DFT results

Q: What does r2SCAN give for a Va(O)^{×} center (4-fold site) in monoclinic CuO5Ti2 (C2/c) (simulation box of 32 atoms)?
A: The highest spin magnetic moment among all atomic sites is 0.505 Bohr magnetons.

Q: What does r2SCAN give for a Ru(V) center in B-O5V2 (C2/c) (1 in every 8 substituted) (remark: doubtful: two programs disagree under PBEsol)?
A: The highest spin magnetic moment among all atomic sites is 1.403 Bohr magnetons.

Task: estimate the SOGGA11 result for wolframite-type MoNiO4 (P2/c) (remark: not the ground state).
Answer: highest spin magnetic moment among all atomic sites 1.528 Bohr magnetons
As measured, MoNiO4 (C2/m) has an ordered moment of 1.62 μB (for Ni, 1.5 K, neutron powder diffraction).

Task: estimate the mBEEF result for rhombohedral Se2SmTl (11-20) (R-3m) (4.2 Å thick layer).
Answer: highest spin magnetic moment among all atomic sites 5.306 Bohr magnetons

Task: estimate the r2SCAN+rVV10 result for In substituting for Sn (site 2 of 2) in TiSn4S10 (P-3m1) (1 in 16).
Answer: highest spin magnetic moment among all atomic sites 0.132 Bohr magnetons

Task: estimate the MS-PBEl result for tetragonal Al5CoRh4 (101) (P4/mmm) (11.6 Å thick layer).
Answer: highest spin magnetic moment among all atomic sites 0.850 Bohr magnetons

Task: estimate the rSCAN result for an O(N) center (1-fold site) in rhombohedral LiN3 (R-3m) (1 in every 24 substituted) (remark: doubtful: the cell's symmetry or starting geometry may have kept it from a lower structure).
Answer: highest spin magnetic moment among all atomic sites 0.363 Bohr magnetons

Q: What does r2SCAN+rVV10 give for an Au(As)^{×} center (site 1 of 2) in tetragonal As5AuSr8 (I-4) (simulation box of 28 atoms)?
A: The highest spin magnetic moment among all atomic sites is 0.130 Bohr magnetons.

Task: estimate the HSE06 result for the (010) surface of BaSrCrO4 (P21/m) (8.7 Å film).
Answer: highest spin magnetic moment among all atomic sites 1.614 Bohr magnetons

Task: estimate the BEEF-vdW result for tetragonal B6Np (P4/mmm).
Answer: highest spin magnetic moment among all atomic sites 3.936 Bohr magnetons

Task: estimate the r2SCAN result for a substitutional vanadium impurity at the calcium site in scheelite-type CaMoO4 (I41/a) (1 in every 8 substituted) (remark: doubtful: two programs disagree under PBEsol).
Answer: highest spin magnetic moment among all atomic sites 2.251 Bohr magnetons

Q: What does PBEsol give for trigonal CrO6OsTl (P312) (remark: doubtful: the moment doesn't fit the electron count, so bands are partly filled on this k-mesh)?
A: The highest spin magnetic moment among all atomic sites is 1.719 Bohr magnetons.

Task: estimate the r2SCAN result for Rb2MnHgCl6 (Fm-3m) (remark: not the ground state).
Answer: highest spin magnetic moment among all atomic sites 4.504 Bohr magnetons

Q: What does HSE06 give for a (100) film of CrTa4 (approximately 7 Å thick, {210} in cubic notation, with vanadium replacing the outermost tantalum) (remark: doubtful)?
A: The highest spin magnetic moment among all atomic sites is 2.866 Bohr magnetons.

Task: estimate the HSE12s result for monoclinic Ag2F8RhSr (P2/m).
Answer: highest spin magnetic moment among all atomic sites 0.341 Bohr magnetons

Task: estimate the HSE06 result for rhombohedral F3Ni (11-20) (R-3) (4.8 Å thick layer).
Answer: highest spin magnetic moment among all atomic sites 0.944 Bohr magnetons